crystal & space group & system & theory & remark & result & lab value \\
\hline
Ba2CuO3 & Immm & - & OFR2 & - & density of states within about 0.2 eV of the Fermi level 0.117 states/eV per atom & - \\
cubic TiV$_2$Mo & Fm-3m & - & GGA-PBEsol & - & density of states within about 0.2 eV of the Fermi level 1.714 states/eV per atom; mean Fermi velocity 3.677 10⁵ m/s & - \\
HfTaCSb & P-6m2 & - & r2SCAN+D3(BJ)-ATM+SOC & - & density of states within about 0.2 eV of the Fermi level 0.328 states/eV per atom & - \\
orthorhombic NbHfB$_2$ & Amm2 & - & HSE & - & density of states within about 0.2 eV of the Fermi level 0.281 states/eV per atom; mean Fermi velocity 6.213 10⁵ m/s & - \\
tetragonal TaGe & I4$_1$md & - & TM & - & density of states within about 0.2 eV of the Fermi level 0.863 states/eV per atom; mean Fermi velocity 2.292 10⁵ m/s & - \\
Nb3Cr & Immm & - & HISS & - & density of states within about 0.2 eV of the Fermi level 0.691 states/eV per atom; mean Fermi velocity 4.471 10⁵ m/s & - \\
NbIr2 & I4/mmm & - & BLYP & - & density of states within about 0.2 eV of the Fermi level 1.529 states/eV per atom; mean Fermi velocity 2.477 10⁵ m/s & - \\
rhombohedral CaPd$_2$Sn & R-3m & +3% axial strain in the [1-100] direction & GGA-PBEsol & - & density of states within about 0.2 eV of the Fermi level 0.492 states/eV per atom; mean Fermi velocity 6.988 10⁵ m/s; energy relative to the unstrained cell 5.440 meV/atom; uniaxial stress, positive in tension 2.971 GPa & - \\
cubic Ti$_3$InB & Pm-3m & - & HSE & - & density of states within about 0.2 eV of the Fermi level 0.483 states/eV per atom; shear modulus (Hill average) 109.2 GPa; Young's modulus (Hill average) 260.3 GPa; elastic constant C11 328.3 GPa; elastic constant C12 47.08 GPa; elastic constant C44 92.10 GPa & - \\
orthorhombic NbWVC$_3$ & Amm2 & - & r²SCAN & - & density of states within about 0.2 eV of the Fermi level 0.656 states/eV per atom; Drude plasma energy (mean over directions) 3.886 eV; resistivity times mean free path, ρλ (mean over directions) 10.55 10⁻¹⁶ Ω m² & - \\
orthorhombic Sc$_3$NiCu$_2$ & Cmmm & under 8 GPa pressure & r²SCAN & - & density of states within about 0.2 eV of the Fermi level 0.611 states/eV per atom & - \\
Y5SbP4 & Immm & +2.25% shear strain between [010] and [001] & r²SCAN & - & density of states within about 0.2 eV of the Fermi level 0.098 states/eV per atom; energy relative to the unstrained cell 1.685 meV/atom; shear stress 0.980 GPa & - \\
SrCaAg2 & Amm2 & - & DFT-LDA & - & density of states within about 0.2 eV of the Fermi level 0.588 states/eV per atom; mean Fermi velocity 5.379 10⁵ m/s & - \\
tetragonal V$_2$Si & I4/mcm & keeping the Mo$_2$Si lattice & GGA-PBEsol & - & density of states within about 0.2 eV of the Fermi level 1.190 states/eV per atom & - \\
tetragonal CuMnAs & P4/nmm & (001) in-plane biaxial strain of -3% & MS-B86bl & not the ground state & density of states within about 0.2 eV of the Fermi level 0.552 states/eV per atom; spin polarisation near the Fermi level -10.43 %; largest spin moment on one atom 3.042 μB & CuMnAs (tetragonal Cu2Sb type, P4/nmm): ordered moment 3.6 μB (film, for Mn, 300 K, neutron diffraction) \\
orthorhombic ScZrIr$_2$ & Cmmm & - & WC & - & density of states within about 0.2 eV of the Fermi level 0.533 states/eV per atom; mean Fermi velocity 5.332 10⁵ m/s & - \\
orthorhombic Ir$_2$RhAl$_3$ & Cmmm & - & PBEsol+SOC & doubtful: the average over energy may be far from the value at the Fermi level itself, and can even change the other way & density of states within about 0.2 eV of the Fermi level 0.331 states/eV per atom & - \\
trigonal NbSnS$_2$Se$_2$ & P-3m1 & (0001) in-plane biaxial strain of -2.4% & rVV10 & - & density of states within about 0.2 eV of the Fermi level 0.380 states/eV per atom; energy relative to the unstrained cell 12.31 meV/atom; mean in-plane stress, positive in tension -3.670 GPa & - \\
SrPt2Hg3 & P6/mmm & +2.25% shear strain between [0001] and [11-20] & GGA-PBEsol & - & density of states within about 0.2 eV of the Fermi level 0.408 states/eV per atom; energy relative to the unstrained cell 1.313 meV/atom; shear stress 0.841 GPa & - \\
tetragonal ordered PdGe$_{0.4}$Si$_{0.6}$ & P4/mmm & - & MVS & - & density of states within about 0.2 eV of the Fermi level 0.413 states/eV per atom & - \\
tetragonal Au$_3$GeS$_4$ & I-42m & - & r2SCAN+SOC & - & density of states within about 0.2 eV of the Fermi level 0.550 states/eV per atom & - \\
tetragonal MoVSi & P4/nmm & - & DFT-LDA & - & density of states within about 0.2 eV of the Fermi level 0.685 states/eV per atom & - \\
trigonal Mn$_5$Ge & P-3m1 & - & WC & - & density of states within about 0.2 eV of the Fermi level 1.291 states/eV per atom; spin polarisation near the Fermi level -25.00 %; largest spin moment on one atom 3.132 μB & - \\
delafossite PtCoO$_2$ & - & [0001], [11-20] shear strain component = +1.5% & HSE & - & density of states within about 0.2 eV of the Fermi level 0.063 states/eV per atom; energy relative to the unstrained cell 0.649 meV/atom; shear stress 1.363 GPa & - \\